Within HSE06, MgZrNi4 [#216] is found to have a theoretical bandgap energy of 0.0 eV. Y6P3TeS2 [C2/m] was studied in PBEsol, where its density of electronic states g(E) within roughly 0.4 eV on either side of the Fermi level equals 0.330 states/eV per atom. Fe3PtNi2 [#156] was studied in EAM (force field), where its arithmetic mean of the Voigt and Reuss shear moduli equals 44.76 GPa, its Young's modulus E in the Hill approximation equals 122.1 GPa, its c11 equals 250.4 GPa, its c12 equals 118.5 GPa, its c13 equals 85.45 GPa and its c33 equals 272.5 GPa. Within PBEsol, Pb4Cd2Se3STe2 [Cm] is found to have a compression modulus of 56 GPa. tetragonal SiS2 [#122] (-1.6% (100) biaxial strain) was studied in MACE-MPA-0 (machine-learned potential), where its strain energy equals 2.702 meV atom⁻¹ and its mean in-plane normal stress in the tension-positive convention equals -1.205 GPa. PdAl2F6 [#225] (at the lattice parameters of PdTl2F6) was studied in r2SCAN, where its wavenumber of the lowest-lying optical phonon at the Brillouin zone centre (negative if imaginary) equals -88.67 cm⁻¹ and its optical anisotropy Δn (n_e − n_o) equals 0.000. Within SOGGA, CsBi2F7 [Cmmm] is found to have a formation energy from the elements of -2.5 eV/atom. Within B1WC, Ga2ZnGeN4 [I-4] is found to have a theoretical direct gap E_g,dir of 2.775 eV. As measured, Ga2ZnGeN4 (alloy, P63mc) has a band gap of 3.02 eV.